We ran revPBE+SOC on Heusler MnNi2Sn (Fm-3m) and found that its DOS near EF (about ±0.2 eV) is 0.644 states/eV per atom, its avg. Fermi velocity vF is 4.499 10⁵ m/s and its maximum local spin moment is 3.599 Bohr magnetons. We ran r²SCAN on Co5Ge2Si3 (P4/mmm, No. 123) (at 2 GPa) and found that its DOS near EF (about ±0.2 eV) is 0.305 states/eV per atom, its spin polarization ratio near the Fermi energy is -12.56 % and its maximum local spin moment is 0.914 Bohr magnetons. When PbBi (C2/m, No. 12) is calculated with GGA-PBE, the DOS near EF (about ±0.2 eV) is 0.551 states/eV per atom. When HfCoNi2Si4 (Pm) is calculated with GGA-PBE, the DOS near EF (about ±0.2 eV) is 0.457 states/eV per atom. We ran DFT-LDA on L11 PtCu (R-3m) (-1% biaxial strain in the (0001) plane) and found that its DOS near EF (about ±0.2 eV) is 0.373 states/eV per atom, its avg. Fermi velocity vF is 8.213 10⁵ m/s and its mean in-plane normal stress in the tension-positive convention is -5.334 GPa. We ran DFT-LDA on Ag3Sn (Pm-3m) and found that its DOS near EF (about ±0.2 eV) is 0.285 states/eV per atom, its Hill-averaged shear modulus GH is 28.68 GPa, its isotropic Young's modulus in the Voigt–Reuss–Hill (VRH) scheme is 79.47 GPa, its second-order elastic constant C11 is 143.4 GPa, its second-order elastic constant C12 is 101.8 GPa and its second-order elastic constant C44 is 35.59 GPa. Measurements on Ag3Sn (Pmmn) find a Young's modulus of 78.9 GPa (nanoindentation). We ran GGA-PBEsol on CaLa2CrO6 (R-3) and found that its DOS near EF (about ±0.2 eV) is 0.571 states/eV per atom, its spin polarization ratio near the Fermi energy is 100 % and its maximum local spin moment is 1.830 Bohr magnetons. When TaW2CN2 (P3m1, No. 156) is calculated with DFT-LDA, the DOS near EF (about ±0.2 eV) is 0.335 states/eV per atom. We ran DFT-LDA on MoP (Fm-3m, No. 225) and found that its DOS near EF (about ±0.2 eV) is 1.204 states/eV per atom and its avg. Fermi velocity vF is 3.838 10⁵ m/s. We ran rev-vdW-DF2 on CuFeOS (P4/nmm) and found that its DOS near EF (about ±0.2 eV) is 1.117 states/eV per atom, its spin polarization ratio near the Fermi energy is -9.47 % and its maximum local spin moment is 3.351 Bohr magnetons. We ran GGA-PBE on KScRu2O6 (Amm2, No. 38) and found that its DOS near EF (about ±0.2 eV) is 0.633 states/eV per atom, its spin polarization ratio near the Fermi energy is 17.73 % and its maximum local spin moment is 0.558 Bohr magnetons. We ran PW91 on B2 HfCo (Pm-3m, No. 221) (remark: not the ground state) and found that its DOS near EF (about ±0.2 eV) is 1.066 states/eV per atom, its avg. Fermi velocity vF is 3.775 10⁵ m/s and its spin polarization ratio near the Fermi energy is -13.32 %. When CoPd (Pm, No. 6) (+2.25% [001]/[010] shear strain) is calculated with GGA-PBE, the DOS near EF (about ±0.2 eV) is 1.007 states/eV per atom, the spin polarization ratio near the Fermi energy is -72.55 % and the maximum local spin moment is 1.922 Bohr magnetons. Experiment gives unstrained CoPd (alloy, Fm-3m) an ordered moment of 2 μB (for Co, neutron diffuse scattering). When WN (C2/m, No. 12) is calculated with GGA-PBE, the DOS near EF (about ±0.2 eV) is 0.198 states/eV per atom and the avg. Fermi velocity vF is 5.902 10⁵ m/s. We ran r2SCAN+D3(BJ) on Hf2SnSe4Te2 (P3m1, No. 156) and found that its DOS near EF (about ±0.2 eV) is 0.119 states/eV per atom. We ran GGA-PBE on MnP-type NiSi (Pnma, No. 62) (remark: doubtful: the k-mesh, or the interpolation on it, may be too coarse) and found that its DOS near EF (about ±0.2 eV) is 0.268 states/eV per atom. We ran PW91 on Zr2HfC3 (P-3m1, No. 164) and found that its DOS near EF (about ±0.2 eV) is 0.148 states/eV per atom. When a nanosheet of W2Ti2STe7 is calculated with DFT-LDA, the DOS near EF (about ±0.2 eV) is 0.610 states/eV per atom. We ran WC on Sn2HgSeTe2 (P-3m1) (-0.5% biaxial strain in the (0001) plane) and found that its DOS near EF (about ±0.2 eV) is 0.360 states/eV per atom. We ran r²SCAN on MoReS4 (P-6m2, No. 187) and found that its DOS near EF (about ±0.2 eV) is 0.559 states/eV per atom. When Fe4STe3 (Amm2) is calculated with PBE+D3(BJ), the DOS near EF (about ±0.2 eV) is 0.708 states/eV per atom, the spin polarization ratio near the Fermi energy is 11.92 %, the maximum local spin moment is 1.920 Bohr magnetons and the relative total energy (Pmm2 phase taken as zero) is 4.63 meV per atom. When δ1-MoN ((0001)-plane biaxial strain: +1.6%) is calculated with GGA-PBEsol, the DOS near EF (about ±0.2 eV) is 0.543 states/eV per atom, the avg. Fermi velocity vF is 6.213 10⁵ m/s, the elastic strain energy is 10.10 meV per atom and the mean in-plane normal stress in the tension-positive convention is 10.22 GPa. We ran r²SCAN on Ti2MoPtSi4 (Pm, No. 6) ((001)-plane biaxial strain: +3%) (remark: doubtful: the average over energy may be far from the value at the Fermi level itself, and can even change the other way) and found that its DOS near EF (about ±0.2 eV) is 0.588 states/eV per atom. When InLiO (P4/mmm) (+4.5% biaxial strain in the (110) plane, other dimensions held) is calculated with WC, the DOS near EF (about ±0.2 eV) is 0.178 states/eV per atom. We ran GGA-PBEsol on HfZr3N4 (Pm-3m, No. 221) and found that its DOS near EF (about ±0.2 eV) is 0.322 states/eV per atom, its Hill-averaged shear modulus GH is 164.4 GPa, its isotropic Young's modulus in the Voigt–Reuss–Hill (VRH) scheme is 411.1 GPa, its second-order elastic constant C11 is 612.0 GPa, its second-order elastic constant C12 is 105.4 GPa and its second-order elastic constant C44 is 122.2 GPa. When WReS4 (P-6m2, No. 187) is calculated with LDA (VWN), the DOS near EF (about ±0.2 eV) is 0.622 states/eV per atom and the maximum local spin moment is 0.000 Bohr magnetons. When HfWVC3 (P3m1, No. 156) is calculated with GGA-PBEsol, the DOS near EF (about ±0.2 eV) is 0.467 states/eV per atom. We ran revPBE on A15 Zr3Au (Pm-3n) and found that its DOS near EF (about ±0.2 eV) is 1.040 states/eV per atom. We ran GGA-PBE on NbMo3N4 (P-3m1, No. 164) and found that its DOS near EF (about ±0.2 eV) is 0.460 states/eV per atom. When ZrHfSi2 (P21/m, No. 11) is calculated with r²SCAN, the DOS near EF (about ±0.2 eV) is 0.220 states/eV per atom. We ran GGA-PBE on WO2 (P42/mnm, No. 136) (lattice parameters set to GeO2 values) and found that its DOS near EF (about ±0.2 eV) is 0.526 states/eV per atom. When WAl2 (Cmmm, No. 65) (lattice parameters set to TiAl2 values) is calculated with r²SCAN, the DOS near EF (about ±0.2 eV) is 0.672 states/eV per atom.